DFT results

Task: estimate the r2SCAN result for a neutral Nb vacancy (6-fold site) in LaLuNb2O8 (P2) (24-atom cell).
Answer: mean outward NN displacement Δr around the defect 0.170 Å and maximum change in position of a host atom 0.322 Å

Task: estimate the PET-OMat-S (machine-learned potential) result for Mo$_{6}$Ag (Fmmm).
Answer: atomic volume 16.0 Å^3/atom

Q: What does LDA give for tetragonal HfMgRh4Zn2 (P4/mmm, No. 123)?
A: The electronic DOS in a window of about ±0.4 eV centered on the Fermi energy is 0.418 states/eV per atom.

Q: What does rMS-RPBEl give for a neutral Ru vacancy (next to 8 Al, 2 Co and 4 Ru) in NbRu3Co2Al4 (P4mm) (40-atom cell)?
A: The electronic DOS in a window of about ±0.4 eV centered on the Fermi energy is 0.531 states/eV per atom.

Q: What does r2SCAN give for the (11$\bar{2}$0) facet of TlAsTe$_{2}$ (R3m) (8.3 Å slab)?
A: The surface energy is 0.15 J/m^2.

Task: estimate the PBEsol result for Hf2VTa6C6 (Immm).
Answer: calculated E$_{gap}$ 0.00 eV

Q: What does r2SCAN give for the (100) surface of PdAu2Sn6 (C2/m) (10.1 Å film)?
A: The E$_{vac}$ − E$_{F}$ is 4.47 eV.

Q: What does HSE06 give for a slab cut parallel to the (001) plane of Zr$_{3}$Au$_{2}$Zn$_{4}$ (~14 Å slab cut parallel to {10-11} of the hexagonal parent structure, with Cu occupying the outermost Zn sites)?
A: The E$_{vac}$ − E$_{F}$ is 3.95 eV.

Task: estimate the PBEsol result for SrAuAg$_{2}$ (R3m).
Answer: atomic volume 23.8 Å^3/atom

Task: estimate the HSE06 result for Ni2B (I4/mcm).
Answer: atomic volume 8.5 Å^3/atom
Experiment gives it a volume of 8.82 Å³/atom (diffraction).

Task: estimate the PET-MAD-S 1.6 (machine-learned potential) result for a Bi-for-Si substitution (Bi$_\text{Si}$) in CsCl-type iron monosilicide (1 out of 16).
Answer: substitution energy E$_{sub}$ 5.94 eV

Task: estimate the MACE-MPA-0 (machine-learned potential) result for a S-for-O substitution (S$_\text{O}$) (next to 3 Lu) in Y$_{2}$LuScO$_{6}$ (P$\bar{6}$m2) (1 out of 18).
Answer: substitution energy E$_{sub}$ 4.50 eV

Q: What does PBEsol give for a Se-for-Te substitution (Se$_\text{Te}$) in Sc$_{5}$Si$_{2}$Te (Fmmm) (1 out of 4)?
A: The substitution energy E$_{sub}$ is -0.34 eV.

Task: estimate the HSE06 result for a Sb-for-P substitution (Sb$_\text{P}$) (next to 2 Sc and 4 Zr) in ScZrP$_{2}$ (P4/mmm) (1 out of 16) (remark: doubtful: it includes the strain energy of another functional's geometry).
Answer: substitution energy E$_{sub}$ 2.02 eV

Task: estimate the MGGAC result for an As-for-Te substitution (As$_\text{Te}$) (site 3 of 6) in MgCd$_{2}$Zn$_{3}$Te$_{6}$ (Pmm2) (1 out of 12) (remark: doubtful).
Answer: total spin moment per cell 0.420 μ_B and maximum local spin moment 0.069 μ_B

Q: What does r²SCAN-L give for Rh$_{3}$Cu (R$\bar{3}$m)?
A: The electronic DOS in a window of about ±0.2 eV centered on the Fermi energy is 1.175 states/eV per atom and the average Fermi velocity is 4.222 10⁵ m/s.

Task: estimate the SevenNet-l3i5 (machine-learned potential) result for MgIn$_{2}$ (C2/c) (remark: doubtful).
Answer: bulk modulus B$_{0}$ 35 GPa

Q: What does optB88-vdW give for 1T-NbSe2 (P-3m1)?
A: The electronic DOS in a window of about ±0.4 eV centered on the Fermi energy is 0.570 states/eV per atom.

Task: estimate the r2SCAN result for an Au-for-Pd substitution (Au$_\text{Pd}$) (site 3 of 4) in CaMg$_{2}$Pd$_{9}$ (P4/mmm) (1 out of 18).
Answer: cell parameter a 4.017 Å, c 11.88 Å, ⟨d⟩ from the doped site to its 12 NNs 2.805 Å and volumetric strain based on volume per atom 0.707 %

Q: What does PBEsol give for YAu$_{4}$Zn$_{3}$ (R$\bar{3}$m)?
A: The lowest zone-center optical phonon frequency (negative if imaginary) is 52.61 cm-1.

Task: estimate the PBEsol result for Sn substituting for Ga (site 1 of 3) in Sc4Ga3Ge (Pmm2) (1 in 12).
Answer: electronic DOS in a window of about ±0.4 eV centered on the Fermi energy 0.719 states/eV per atom

Task: estimate the r2SCAN result for a slab cut parallel to the (0001) plane of Pt$_{2}$Cu (thickness ~13 Å, Au replacing the outermost Pt atoms) (remark: doubtful).
Answer: E$_{vac}$ − E$_{F}$ 4.97 eV

Task: estimate the r²SCAN+D3(BJ) result for GeSiC (I$\bar{4}$m2).
Answer: electronic DOS in a window of about ±0.2 eV centered on the Fermi energy 0.115 states/eV per atom

Q: What does r²SCAN+SOC give for the (001) facet of Pd$_{8}$AuIn$_{2}$ (Immm) (18.0 Å slab)?
A: The electronic DOS in a window of about ±0.2 eV centered on the Fermi energy is 0.585 states/eV per atom.

Task: estimate the HSE06 result for the (100) facet of MgLa$_{2}$P$_{2}$ (P4/mbm) (11.5 Å slab).
Answer: E$_{vac}$ − E$_{F}$ 3.11 eV

Q: What does N12 give for Mg$_{2}$NiGa$_{8}$ (Cmmm)?
A: The electronic DOS in a window of about ±0.4 eV centered on the Fermi energy is 0.365 states/eV per atom.

Task: estimate the AM05 result for copper aluminate spinel.
Answer: electronic DOS in a window of about ±0.4 eV centered on the Fermi energy 0.516 states/eV per atom, DOS spin polarization near E$_{F}$ -57.70 % and maximum local spin moment 0.611 μ_B

Task: estimate the MS-B86bl result for the (100) surface of Mg4PdAl (I422) (13.4 Å film).
Answer: surface energy 0.92 J/m^2

Task: estimate the PET-OMAD-S (machine-learned potential) result for Nb$_{3}$Te (Pm$\bar{3}$n).
Answer: longitudinal wave velocity of the polycrystalline aggregate 5.612 km/s, v$_{t}$ (polycrystal) 3.140 km/s and θ$_{D}$ from elastic constants 397.7 K

Task: estimate the LDA result for Co substituting for Cu (6-fold site) in CaCu4P2 (R-3m) (1 in 16) (remark: doubtful: it includes the strain energy of another functional's geometry).
Answer: substitution energy E$_{sub}$ 0.16 eV

Q: What does PET-OMat-S (machine-learned potential) give for the (11$\bar{2}$0) facet of CsPbBiCl$_{6}$ (P312) (3.7 Å slab)?
A: The surface energy is 0.15 J/m^2.

Q: What does MS-PBEl give for Li substituting for Mg (site 1 of 2) in Mg2PbMnO6 (R3) (1 in 8)?
A: The total spin moment per cell is 11 μ_B and the maximum local spin moment is 2.759 μ_B.